When Co2NiCu (space group I4/mmm) is calculated with MACE-MPA-0 (machine-learned potential), the average volume per atom is 11 A^3/atom.
When Ca2CuFeO4 (space group P4/mmm) is calculated with PBEsol, the average volume per atom is 12 A^3/atom.
When SnGe3 (space group P6_3mc) is calculated with PBE, the average volume per atom is 27 A^3/atom.
When SnSi3O8 (space group Cmmm) ([100] axis strained uniaxially by +2.4%) is calculated with rigid-ion Morse (force field), the average volume per atom is 9 A^3/atom.
We ran PBEsol on CaYGaO4 (space group I4mm) and found that its average volume per atom is 12 A^3/atom.
We ran r2SCAN on SnGe2Si5 (space group P3m1) (under 4 GPa) and found that its average volume per atom is 21 A^3/atom.
We ran PBE on hexagonal CdS and found that its average volume per atom is 26 A^3/atom. When it is measured, the volume is 25.12 Å³/atom (diffraction).
When MgBe2P2 (space group P-3m1) is calculated with PBEsol+D3, the average volume per atom is 14 A^3/atom.
We ran MACE-MPA-0 (machine-learned potential) on Ba3La2Bi3 (space group P-4m2) and found that its average volume per atom is 43 A^3/atom.
We ran PBEsol on Mg3Zn5Te8 (space group Pmm2) (ordered Pmm2 structure with 54% unlike-atom pairs) and found that its average volume per atom is 30 A^3/atom.
We ran PBEsol on Sn4ZnS5 (space group I4/mmm) and found that its average volume per atom is 23 A^3/atom.
We ran PBE+D3(BJ) on Bi3Te2Se (space group P-3m1) and found that its average volume per atom is 32 A^3/atom.
When Hf2Zr2TiN5 (space group R-3m) (-0.5% biaxial strain parallel to (0001)) is calculated with SevenNet-l3i5 (machine-learned potential), the average volume per atom is 12 A^3/atom.
When In3ScAl2N6 (space group P31m) ([11-20] axis strained uniaxially by -0.8%) is calculated with PET-MAD-S 1.6 (machine-learned potential), the average volume per atom is 13 A^3/atom.
When YScAlN3 (space group Imm2) is calculated with PBE, the average volume per atom is 12 A^3/atom.
We ran PBEsol on Tl2Ga2SeTe3 (space group Pma2) and found that its average volume per atom is 29 A^3/atom.
We ran PBEsol on Hf5TaC4 (space group P-3m1) and found that its average volume per atom is 14 A^3/atom.
We ran optB88-vdW on Ba (space group Im-3m) and found that its average volume per atom is 60 A^3/atom. Measurements on it find a volume of 62.50 Å³/atom (5 K, diffraction).
When NiTi austenite is calculated with EAM (force field), the average volume per atom is 14 A^3/atom. As measured, NiTi (P21/m) has a volume of 13.68 Å³/atom (diffraction).
We ran PET-OMAD-S (machine-learned potential) on Na2SnWO6 (space group R-3) (-0.75% biaxial strain in the (0001) plane) and found that its average volume per atom is 12 A^3/atom.
When ZrTaTi2Si4 (space group Pmm2) (under 9 GPa) is calculated with PBEsol, the average volume per atom is 15 A^3/atom.
When Ag2ClI (space group R-3m) is calculated with PBE, the average volume per atom is 26 A^3/atom.
When KScTi2O6 (space group I-42m) is calculated with SevenNet-0 (machine-learned potential), the average volume per atom is 11 A^3/atom.
When Na2H8AsPO10 (space group Pm) (under 9 GPa) is calculated with r2SCAN, the average volume per atom is 8 A^3/atom.